Computed values

When SnCa3Se4 [Pm-3m, cubic] is calculated with r2SCAN+rVV10, the volume is 26.1 Å³/atom.
When Na3SbS4 [I-43m] is calculated with DFT-r2SCAN, the formation energy is -0.94 eV/atom.
When CeKIO6 [P312, trigonal] is calculated with the Bethe-Salpeter equation (on r2SCAN's bands), the binding energy of the lowest singlet exciton by the Bethe-Salpeter equation is 1.728 eV, the height of the first bright exciton above the lowest singlet is 293 meV, the total oscillator strength of the first bright exciton is 0.29 per nm³, the best-polarised oscillator strength of the first bright exciton is 0.4 per nm³ and the height of the lowest singlet exciton above the lowest triplet is 239.0 meV.
When InBiTe3 [R3m, rhombohedral] is calculated with HSE06+D3, the calculated least direct gap is 1.06 eV, the density is 7.63 g/cm³ and the energy above competing phases is 7 meV/atom.
We ran HSE06+D3 on Li2NH2Br [Cmm2, orthorhombic] and found that its calculated least direct gap is 5.41 eV, its density is 2.56 g/cm³ and its energy above competing phases is 53 meV/atom.
When yttrium(III) oxide (Y2O3) [Pbcn, orthorhombic] (temperature: 300) is calculated with Boltzmann equation in r2SCAN, the mean lattice thermal conductivity in r2SCAN at 300 K is 8.56 W/(m K), the lattice thermal conductivity in its worst direction at 300 K by the Boltzmann equation in r2SCAN is 8.10 W/(m K), the ratio of the best direction's lattice thermal conductivity to the worst's at 300 K by the Boltzmann equation in r2SCAN is 1.13 and the share of the lattice thermal conductivity that is tunnelling between modes at 300 K by the Boltzmann equation in r2SCAN is 6 %. Experimentally, Y2O3 (Ia-3) has a thermal conductivity of 13 W/(m K) (ceramic, 298 K, laser flash).
When half-Heusler NiYSb is calculated with r2SCAN+rVV10, the density is 7.13 g/cm³, the energy above competing phases is -60 meV/atom and the cohesive energy is 5.01 eV/atom.
We ran DFT-r2SCAN on Be2CuBS4 [I-42m, tetragonal] (temperature: 300) and found that its lattice thermal conductivity in its best direction at 300 K by the Boltzmann equation in r2SCAN is 22.72 W/(m K), its mean lattice thermal conductivity with one isotope of each element at 300 K by the Boltzmann equation in r2SCAN is 22.29 W/(m K), its share of the heat-carrying phonons' scattering that is by four-phonon collisions at 300 K by the Boltzmann equation in r2SCAN is 6 % and its free path beyond which half of the heat is carried at 300 K by the Boltzmann equation in r2SCAN is 187.0 nm.
When BiCO2I3 [P4mm] is calculated with r2SCAN+D4, the calculated band gap is 1.09 eV.
When Al2RuTc [P4/nmm, tetragonal] is calculated with DFT-PBEsol, the formation energy is -0.55 eV/atom.
When rhombohedral potassium niobium oxide is calculated with r2SCAN, static, by perturbation theory, the powder-averaged static d is 16.68 pm/V and the largest static d for like polarisations is 21.51 pm/V.
When Pd2Li4As [R-3m, rhombohedral] is calculated with DFT-r2SCAN, the calculated band gap is 0.00 eV.
When LaScS2 [R-3m] is calculated with linear response in r2SCAN, the electron-phonon coupling λ is 0.42.
When Ru2BaH7 [Cmmm, orthorhombic] is calculated with DFT-r2SCAN, the volume is 9.4 Å³/atom.
When KF·2H2O [Pmc21, orthorhombic] is calculated with r2SCAN+rVV10, the density is 1.75 g/cm³, the energy above competing phases is -5 meV/atom and the cohesive energy is 3.66 eV/atom. Experiment gives it a density of 1.671 g/cm³ (orthorhombic).
We ran DFT-PBEsol on Be7Os2LiSi2 [P3m1, trigonal] and found that its calculated band gap is 0.00 eV.
When Na7S2Cl3 [P3m1, trigonal] is calculated with r2SCAN+rVV10, the lowest optical vibration at Γ is 43 cm⁻¹, the highest vibration at Γ, with the longitudinal shift is 294 cm⁻¹ and the mean frequency of the polar vibrations is 130 cm⁻¹.
When ZrSiI [P4/nmm] is calculated with r2SCAN+rVV10, the formation energy is -0.77 eV/atom.
When Ca2SbO6H3 [Pmn21, orthorhombic] is calculated with r2SCAN, for one domain at 0 K, the size of the longitudinal piezoelectric coefficient d along c is 7.7 pC/N.
We ran DFT-r2SCAN on 2H-TaNaS2 and found that its difference 1/ε∞ − 1/ε0 behind the cooling is 0.0156.
When Ba2Sr4N3H3 [C2/m] is calculated with r2SCAN+rVV10, the density is 4.48 g/cm³, the energy above competing phases is 15 meV/atom and the cohesive energy is 3.57 eV/atom.
When Be2RbF5 [C2, monoclinic] is calculated with DFT-r2SCAN, the volume is 14.0 Å³/atom. In the lab, Be2RbF5 (P1) shows a volume of 14.31 Å³/atom (diffraction).
We ran r2SCAN+rVV10 on Ba3Tl2I8 [C2, monoclinic] and found that its bulk modulus is 19 GPa.
When Zr3CTe [Cmcm] is calculated with DFT-PBEsol, the density is 7.51 g/cm³ and the states at Fermi level is 0.36 per eV per atom.
We ran DFT-r2SCAN on iridium ditelluride (IrTe2) [C2/m, monoclinic] and found that its formation energy is -0.34 eV/atom.
When CuLuPbS3 [Cmcm, orthorhombic] is calculated with DFT-r2SCAN (remark: without LO-TO splitting), the highest zone-center phonon is 302 cm-1.
We ran DFT-HSE06 on BeZn3S4 [Pm, monoclinic] and found that its calculated least direct gap is 3.93 eV.
When AuCsCl3 [I4/mcm, tetragonal] is calculated with rev-vdW-DF2, the formation energy is -1.20 eV/atom.
We ran DFT-r2SCAN on GaZn3Li4 [P-4m2, tetragonal] and found that its least plasma energy over polarisations is 6.39 eV, its share of sunlight that a flat surface absorbs is 21 %, its plasmonic quality −ε1/ε2 at 800 nm is 3.95, its reflectance at 800 nm is 91 %, its transmittance of daylight through a film 10 nm thick is 67 % and its contrast of the reflectance between polarisations at 800 nm is 3 points.
When Ca3PdGa5 [P-62m] is calculated with DFT-r2SCAN, the mean absorption of a small sphere in water from 700 to 1350 nm is 5.0 μm² per μm³ and the mean absorption of a small sphere in water from 400 to 700 nm is 25.0 μm² per μm³.
We ran DFT-r2SCAN on Tc4YLaSi4 [P4/mmm, tetragonal] and found that its calculated band gap is 0.00 eV.
When Be2Rh [I4/mmm, tetragonal] is calculated with anisotropic Eliashberg theory in PBEsol, the superconducting temperature by anisotropic Eliashberg theory is 0.3 K. Experiment gives Be2Rh (phase not stated) a superconducting temperature of 1.37 K.